DFT results

According to r2SCAN+rVV10, tin monosulfide (P3m1) (remark: doubtful: two programs disagree under rev-vdW-DF2) has a c-axis lattice parameter of 4.535 angstrom.

According to r²SCAN, Z-phase TaCrN (P4/nmm) (+0.5% biaxial strain in the (100) plane) has a c-axis lattice parameter of 7.413 angstrom, a crystal density of 12.31 g/cm³, a mean distance to the closest neighbouring atom of 2.108 angstrom, a distance from nitrogen to the closest atom in its first coordination shell of 2.087 angstrom, a d_max from N to its first coordination shell of 2.330 angstrom and an εzz (z normal to the (100) plane) of -0.333 %.

According to r²SCAN, HgZn4Se2Te3 (R3m) (+2.4% axial strain in the [11-20] direction) has a c-axis lattice parameter of 52.27 angstrom, a crystal density of 6.000 g/cm³, a mean distance to the closest neighbouring atom of 2.579 angstrom, a distance from selenium to the closest atom in its first coordination shell of 2.460 angstrom, a d_max from Se to its first coordination shell of 2.645 angstrom and an avg. transverse strain εT of -0.707 %.

At the r²SCAN level, Ca2O2Cl3 (C2/m) (-2% axial strain in the [100] direction) (remark: doubtful: two programs disagree under PBEsol) shows a c-axis lattice parameter of 6.159 angstrom, a distance from oxygen to the closest atom in its first coordination shell of 1.343 angstrom and a d_max from O to its first coordination shell of 1.343 angstrom.

At the GGA-PBEsol level, BaCdCu2Hg (F222) (remark: doubtful) shows a c-axis lattice parameter of 11.24 angstrom.

According to r²SCAN, Y6Co4NiPd (I4/mmm) (+1.2% axial strain in the [100] direction) has a c-axis lattice parameter of 20.31 angstrom, a crystal density of 6.506 g/cm³, a mean distance to the closest neighbouring atom of 2.921 angstrom, a distance from palladium to the closest atom in its first coordination shell of 2.963 angstrom, a d_max from Pd to its first coordination shell of 2.992 angstrom and an avg. transverse strain εT of -0.306 %.

According to r²SCAN, Rh2PdZn3 (P4/mmm) (+1% equibiaxial strain in (100)) has a c-axis lattice parameter of 9.067 angstrom, a crystal density of 10.35 g/cm³, a mean distance to the closest neighbouring atom of 2.589 angstrom, a distance from palladium to the closest atom in its first coordination shell of 2.640 angstrom, a d_max from Pd to its first coordination shell of 2.640 angstrom and an εzz (z normal to the (100) plane) of -1.179 %.

At the HSE06 level, KIF2 (P6_3/mmc) (-1.5% equibiaxial strain in (10-10)) shows a c-axis lattice parameter of 12.43 angstrom, a crystal density of 3.220 g/cm³, a mean distance to the closest neighbouring atom of 2.257 angstrom, a distance from potassium to the closest atom in its first coordination shell of 2.734 angstrom, a d_max from K to its first coordination shell of 2.767 angstrom and an εzz (z normal to the (10-10) plane) of 1.420 %.

According to r²SCAN, TiAu2 (I4/mmm) (+1.2% biaxial strain in the (100) plane) has a c-axis lattice parameter of 8.691 angstrom, a crystal density of 14.44 g/cm³, a mean distance to the closest neighbouring atom of 2.806 angstrom, a distance from gold to the closest atom in its first coordination shell of 2.806 angstrom, a d_max from Au to its first coordination shell of 2.922 angstrom and an εzz (z normal to the (100) plane) of -1.972 %. Experimentally, unstrained TiAu2 (C11b, I4/mmm) has a = 3.419, c = 8.514 Å.

According to r²SCAN, CdZrZn (P4/nmm) (remark: doubtful: two programs disagree under PBEsol) has a c-axis lattice parameter of 12.08 angstrom.

According to r2SCAN+D3(BJ), cinnabar (mercury sulfide) (+2% equibiaxial strain in (0001)) has a c-axis lattice parameter of 9.435 angstrom, a crystal density of 7.787 g/cm³, a mean distance to the closest neighbouring atom of 2.382 angstrom, a distance from sulfur to the closest atom in its first coordination shell of 2.382 angstrom, a d_max from S to its first coordination shell of 2.382 angstrom and an εzz (z normal to the (0001) plane) of -1.262 %. Experimentally, unstrained HgS (cinnabar, P3121) has a = 4.146, c = 9.497 Å and a density of 8.187 g/cm³ (298 K, X-ray density).

According to rVV10, CaO4 (P2/m) (remark: doubtful) has a c-axis lattice parameter of 6.117 angstrom.

According to r²SCAN, HfMoWC2 (R3m) (remark: doubtful: two programs disagree under PBEsol) has a c-axis lattice parameter of 21.96 angstrom.

According to r²SCAN, Rb2GeF4Br2 (I4/mmm) (+1.5% equibiaxial strain in (100)) has a c-axis lattice parameter of 9.080 angstrom, a crystal density of 3.462 g/cm³, a mean distance to the closest neighbouring atom of 2.190 angstrom, a distance from rubidium to the closest atom in its first coordination shell of 2.860 angstrom, a d_max from Rb to its first coordination shell of 2.877 angstrom and an εzz (z normal to the (100) plane) of -0.786 %.

According to HSE06, RbScGeCl6 (P312) (-0.75% equibiaxial strain in (10-10)) (remark: doubtful: two programs disagree under PBEsol) has a c-axis lattice parameter of 7.211 angstrom.

According to HSE06, chalcopyrite CuBSe2 (I-42d) (-4.5% equibiaxial strain in (100)) has a c-axis lattice parameter of 9.148 angstrom, a crystal density of 5.966 g/cm³, a mean distance to the closest neighbouring atom of 2.127 angstrom, a distance from selenium to the closest atom in its first coordination shell of 2.033 angstrom, a d_max from Se to its first coordination shell of 2.063 angstrom and an εzz (z normal to the (100) plane) of 4.417 %.

At the r²SCAN level, KNaHfF6 (P312) (remark: doubtful: two programs disagree under PBEsol) shows a c-axis lattice parameter of 5.393 angstrom.

According to HSE06+D3, NaH2N (P-42_1m) (remark: doubtful: two programs disagree under rVV10) has a c-axis lattice parameter of 4.117 angstrom.

According to HSE06, Pb4SSe2Te (R3m) (+3% biaxial strain in the (11-20) plane) has a c-axis lattice parameter of 44.30 angstrom, a crystal density of 7.655 g/cm³, a mean distance to the closest neighbouring atom of 2.951 angstrom, a distance from sulfur to the closest atom in its first coordination shell of 2.839 angstrom, a d_max from S to its first coordination shell of 3.371 angstrom and an εzz (z normal to the (11-20) plane) of -1.855 %.

According to r²SCAN, InAlO3 (R3m) (-1.2% biaxial strain in the (11-20) plane) has a c-axis lattice parameter of 17.73 angstrom, a crystal density of 5.859 g/cm³, a mean distance to the closest neighbouring atom of 1.920 angstrom, a distance from oxygen to the closest atom in its first coordination shell of 1.862 angstrom, a d_max from O to its first coordination shell of 1.877 angstrom and an εzz (z normal to the (11-20) plane) of 1.184 %.

At the HSE06+D3 level, gamma-H4NBr (+1.5% axial strain in the [100] direction) shows a c-axis lattice parameter of 4.106 angstrom, a crystal density of 2.403 g/cm³, a mean distance to the closest neighbouring atom of 1.253 angstrom, a distance from hydrogen to the closest atom in its first coordination shell of 1.031 angstrom, a d_max from H to its first coordination shell of 1.032 angstrom and an avg. transverse strain εT of -0.410 %. When unstrained H4NBr (solid, Pm-3m) is measured, the density is 2.4314 g/cm³ (single crystal, 300 K). When unstrained H4NBr (γ, PH4I type (B10), P4/nmm) is measured, a = 5.7, c = 4 Å (below about -40 C).

According to r²SCAN, Ga9NAs8 (P31m) (+2.4% equibiaxial strain in (10-10)) has a c-axis lattice parameter of 9.819 angstrom, a crystal density of 5.208 g/cm³, a mean distance to the closest neighbouring atom of 2.324 angstrom, a distance from nitrogen to the closest atom in its first coordination shell of 2.062 angstrom, a d_max from N to its first coordination shell of 2.093 angstrom and an εzz (z normal to the (10-10) plane) of -1.162 %.

According to r²SCAN, Li2GeSeTe (P2_1/m) (remark: doubtful: two programs disagree under PBEsol) has a c-axis lattice parameter of 10.01 angstrom.

According to r²SCAN, RbCdYF6 (P312) (remark: doubtful: two programs disagree under PBEsol) has a c-axis lattice parameter of 5.740 angstrom.

According to HSE06, CdSiF6 (R-3) (-1% equibiaxial strain in (10-10)) has a c-axis lattice parameter of 13.44 angstrom, a crystal density of 3.996 g/cm³, a mean distance to the closest neighbouring atom of 1.758 angstrom, a distance from fluorine to the closest atom in its first coordination shell of 1.689 angstrom, a d_max from F to its first coordination shell of 1.690 angstrom and an εzz (z normal to the (10-10) plane) of 0.543 %.

According to r2SCAN+rVV10, SnSb2S2Te2 (R3m) (+0.8% axial strain in the [1-100] direction) has a c-axis lattice parameter of 39.81 angstrom, a crystal density of 5.706 g/cm³, a mean distance to the closest neighbouring atom of 2.871 angstrom, a distance from tin to the closest atom in its first coordination shell of 2.921 angstrom, a d_max from Sn to its first coordination shell of 3.221 angstrom and an avg. transverse strain εT of -0.320 %.

According to r2SCAN+rVV10, rhombohedral graphite (carbon) (R-3m) (-2% axial strain in the [11-20] direction) has a c-axis lattice parameter of 10.01 angstrom, a crystal density of 2.329 g/cm³, a mean distance to the closest neighbouring atom of 1.400 angstrom, a distance from carbon to the closest atom in its first coordination shell of 1.400 angstrom, a d_max from C to its first coordination shell of 1.417 angstrom and an avg. transverse strain εT of 0.080 %. Experimentally, unstrained C (graphite, rhombohedral, R-3m) has a = 2.46, c = 10.06 Å. Experimentally, unstrained C (phase not stated) has a density of 2266 kg/m³.

According to r²SCAN, TiAu4 (I4/m) (+0.8% equibiaxial strain in (110)) has a c-axis lattice parameter of 4.003 angstrom, a crystal density of 16.27 g/cm³, a mean distance to the closest neighbouring atom of 2.813 angstrom, a distance from gold to the closest atom in its first coordination shell of 2.805 angstrom, a d_max from Au to its first coordination shell of 3.067 angstrom and an εzz (z normal to the (110) plane) of -0.992 %. Measurements on unstrained TiAu4 (D1a, I4/m) find a = 6.46, c = 3.975 Å.

According to r²SCAN, molybdenum monoboride (I4_1/amd) (+0.8% equibiaxial strain in (100)) has a c-axis lattice parameter of 17.10 angstrom, a crystal density of 8.521 g/cm³, a mean distance to the closest neighbouring atom of 2.095 angstrom, a distance from molybdenum to the closest atom in its first coordination shell of 2.317 angstrom, a d_max from Mo to its first coordination shell of 2.532 angstrom and an εzz (z normal to the (100) plane) of -0.513 %. As measured, unstrained MoB (tetragonal, I41/amd) has a = 3.11, c = 16.95 Å. As measured, unstrained MoB (α, I41/amd) has a density of 8.65 g/cm³.

According to r²SCAN, Ta2Si (I4/mcm) (-1.2% uniaxial strain along [100]) has a c-axis lattice parameter of 5.061 angstrom, a crystal density of 13.54 g/cm³, a mean distance to the closest neighbouring atom of 2.593 angstrom, a distance from silicon to the closest atom in its first coordination shell of 2.531 angstrom, a d_max from Si to its first coordination shell of 2.627 angstrom and an avg. transverse strain εT of 0.399 %. When unstrained Ta2Si (CuAl2 type, I4/mcm) is measured, a = 6.157, c = 5.04 Å. When unstrained Ta2Si (tetragonal, I4/mcm) is measured, the density is 13.54 g/cm³ (theoretical density).

According to HSE06, chalcopyrite copper aluminum ditelluride (+1.5% equibiaxial strain in (100)) has a c-axis lattice parameter of 12.19 angstrom, a crystal density of 5.121 g/cm³, a mean distance to the closest neighbouring atom of 2.625 angstrom, a distance from tellurium to the closest atom in its first coordination shell of 2.618 angstrom, a d_max from Te to its first coordination shell of 2.644 angstrom and an εzz (z normal to the (100) plane) of -1.652 %. As measured, unstrained CuAlTe2 (chalcopyrite, I-42d) has a = 5.964, c = 11.78 Å and a density of 5.5 g/cm³.

According to HSE06, ilmenite-type lithium niobate (R-3) (-2% equibiaxial strain in (11-20)) has a c-axis lattice parameter of 14.00 angstrom, a crystal density of 4.532 g/cm³, a mean distance to the closest neighbouring atom of 1.915 angstrom, a distance from oxygen to the closest atom in its first coordination shell of 1.867 angstrom, a d_max from O to its first coordination shell of 2.280 angstrom and an εzz (z normal to the (11-20) plane) of 1.220 %. Measurements on unstrained LiNbO3 (R-3) find a = 5.212, c = 14.356 Å (diffraction). Measurements on unstrained LiNbO3 (R3c) find a density of 4.64 g/cm³ (298 K).